First-principles data

crystal & space group & case & measured & method & remark & volume [Å³/atom] \\
\hline
LiZrIrSi & F-43m, #216 & - & - & r2SCAN & - & 15 \\
Ga2CrTeO8 & Cmmm & biaxially strained by -2.4% in the (001) plane & - & TM & - & 10 \\
Ag$_2$Al$_2$STe$_3$ & P1, #1 & - & - & r2SCAN & - & 28 \\
Hg3ZnSTe3 & R3m & - & - & r2SCAN & - & 31 \\
Li$_6$TaBiO$_8$ & Fmm2, #42 & -1% [010] uniaxial strain & - & r2SCAN+SOC & - & 10 \\
C$_8$H$_8$I$_4$ & P2$_1$/c, #14 & +1% [010] uniaxial strain & - & r2SCAN+D3(BJ) & - & 15 \\
ZrCu$_3$S$_4$ & P-43m, #215 & -1% isotropic strain within the (001) plane & - & PBEsol & - & 20 \\
NiTlTe & C2/m, #12 & - & - & r2SCAN & - & 25 \\
IrCuAl$_2$ & Cmme, #67 & -2.4% [010] uniaxial strain & - & HSEsol & - & 13 \\
CuInW2S8 & C2/c & - & - & PBEsol & - & 21 \\
SnSi4O9 & C2 & - & - & r2SCAN & - & 11 \\
sodium uranate(V) & Pm-3m, #221 & - & NaUO3 (Pnma): volume 14.14 Å³/atom (diffraction) & r2SCAN & - & 16 \\
Ni$_3$Sn$_4$ & C2/m, #12 & -3.6% [100] uniaxial strain & unstrained Ni3Sn4 (C2/m): volume 17.86 Å³/atom (diffraction) & SevenNet-l3i5 (machine-learned potential) & - & 18 \\
InBi2Se4 & R-3m & - & - & GFN1-xTB (tight binding) & - & 25 \\
TaHf$_7$N$_4$ & P3m1, #156 & - & - & HSE06 & - & 15 \\
LaNiCoSn2 & P4/nmm & - & - & PBEsol & - & 20 \\
Na2Pt4SeS5 & Cm & - & - & PET-OMat-S (machine-learned potential) & - & 22 \\
Bi$_2$MoO$_6$ & Aea2, #41 & - & Bi2MoO6 (Pca21): volume 13.64 Å³/atom (diffraction) & PBEsol & - & 14 \\
AlB5N3As3 & Amm2 & - & - & GFN1-xTB (tight binding) & doubtful: it relaxed to a cell whose proportions differ from the given one's by over 8% & 13 \\
BAs & P42/mnm & - & BAs (F-43m): volume 13.63 Å³/atom (diffraction) & r2SCAN & - & 14 \\
Hf$_3$SiO & Cmcm, #63 & - & - & PBEsol & - & 16 \\
TaCoTe$_2$ & P2$_1$/c, #14 & at 4.5 GPa & TaCoTe2 (P21/c) at ambient pressure: volume 22.21 Å³/atom (298 K, diffraction) & rev-vdW-DF2 & - & 21 \\
Ca$_2$H$_3$Br & P-3m1, #164 & -0.8% [0001] uniaxial strain & - & r2SCAN & - & 15 \\
CoAgBi6 & R-3 & - & - & PBEsol & - & 27 \\